TiNbMo2O6 (space group R3), at 2.5 GPa by HSE06 => magnetization M 0.30 Bohr magnetons per atom
tetragonal FeCuCaGe2 (space group I-4m2), biaxially strained by +1.2% in the (001) plane by r2SCAN (remark: not the ground state) => magnetization M 0.55 Bohr magnetons per atom
rhombohedral ferric bromide (space group R-3), P = 1 GPa by LAK => magnetization M 0.00 Bohr magnetons per atom
MgRh6Ni (space group C2/m) by LDA => magnetization M 0.00 Bohr magnetons per atom
tetragonal Al2Co4WTa (space group P4/mmm) by PBEsol => magnetization M 0.49 Bohr magnetons per atom
cubic NbMnBa2O6 (space group Fm-3m), ferromagnetic by r2SCAN => magnetization M 0.40 Bohr magnetons per atom
monoclinic AlPd3PtCo3 (space group C2/c) by HSE06 => magnetization M 0.84 Bohr magnetons per atom
L12 PtNi3 (space group Pm-3m), spins ferromagnetic by vdW-DF-cx => magnetization M 0.58 Bohr magnetons per atom [lab value: PtNi3 (Cu3Au type, Pm-3m): saturation moment per atom 0.415 μB (0 K, ordered state)]
Y3Ni2MnAl3 (space group P-62m) by WC => magnetization M 0.30 Bohr magnetons per atom
NiVO4 (space group Imma), +2.4% biaxial strain in the (001) plane, other dimensions held by HSE06 => magnetization M 0.17 Bohr magnetons per atom
monoclinic CrCuSrS3 (space group P21/m), +−+− spin arrangement by LDA => magnetization M 0.00 Bohr magnetons per atom
rhombohedral NiFe5Cr (space group R3m) by r2SCAN (remark: doubtful) => magnetization M 1.84 Bohr magnetons per atom
orthorhombic AlFe2Ge (space group Fmm2), ferromagnetic (001) planes stacked antiferromagnetically by PBEsol (remark: doubtful) => magnetization M 0.03 Bohr magnetons per atom
hexagonal Co3Mo (space group P-6m2) by r2SCAN => magnetization M 1.23 Bohr magnetons per atom
Fe3Sn2 (space group R-3m) by PBEsol => magnetization M 1.20 Bohr magnetons per atom [lab value: net moment 1.26 μB/atom (roughly, at 5 K, by magnetometry, on a single crystal)]
BaTi2AlO6 (space group Cm), +2% uniaxial strain along [001] by HSE06 => magnetization M 0.10 Bohr magnetons per atom
zircon gadolinium vanadate, ε_[001] = -1.6%, uniaxial by PBEsol => magnetization M 1.17 Bohr magnetons per atom
orthorhombic lanthanum orthoferrite (space group Imma) by LDA => magnetization M 0.66 Bohr magnetons per atom [lab value: LaFeO3 (orthorhombic perovskite, Pnma): saturation moment per atom 0.0088 μB (single crystal, in a saturating field, weak ferromagnetic moment of canted antiferromagnet, bulk)]
tetragonal Pt6CrV (space group P4/mmm), biaxially strained by +0.75% in the (001) plane by LDA => magnetization M 0.48 Bohr magnetons per atom
Mg6MnO8 (space group Fm-3m), +0.5% uniaxial strain along [001] by PBEsol+SOC => magnetization M 0.20 Bohr magnetons per atom
tetragonal AlFe6Ta (space group P4/mmm) by PBEsol => magnetization M 1.42 Bohr magnetons per atom
tetragonal Ni2PdPt2Fe5 (space group P4/mmm), biaxially strained by +1.2% in the (100) plane by r2SCAN => magnetization M 1.74 Bohr magnetons per atom
infinite-layer NiLaO2 by LDA (remark: doubtful) => magnetization M 0.00 Bohr magnetons per atom
cubic AuCo4Ta (space group F-43m) by vdW-DF-C09 (remark: doubtful) => magnetization M 0.44 Bohr magnetons per atom
tetragonal Ga4CoSc5 (space group P4/mmm), biaxially strained by -3% in the (001) plane by LDA (VWN) => magnetization M 0.05 Bohr magnetons per atom
cubic CoIrScGe (space group F-43m), P = 20 GPa by SCAN+rVV10 => magnetization M 0.25 Bohr magnetons per atom
tetragonal Co6IrMo (space group P4/mmm) by OFR2 => magnetization M 0.70 Bohr magnetons per atom
tetragonal NiPt4Fe4 (space group I4/mmm), P = 4 GPa by r2SCAN => magnetization M 1.61 Bohr magnetons per atom
trigonal Al4CuCo3 (space group P3m1) by AM05+SOC => magnetization M 0.43 Bohr magnetons per atom
hexagonal gadolinium trifluoride (space group P63/mmc) by PBEsol => magnetization M 1.75 Bohr magnetons per atom [lab value: GdF3 (Pnma): saturation moment per atom 1.75 μB (powder, 2 K, VSM magnetometry)]
Fe2CoPd (space group I4/mmm), on the lattice of Fe2CoNi by PBEsol => magnetization M 1.61 Bohr magnetons per atom
tetragonal Ga2CuIr2CrMn2 (space group P-4m2) by r2SCAN => magnetization M 1.37 Bohr magnetons per atom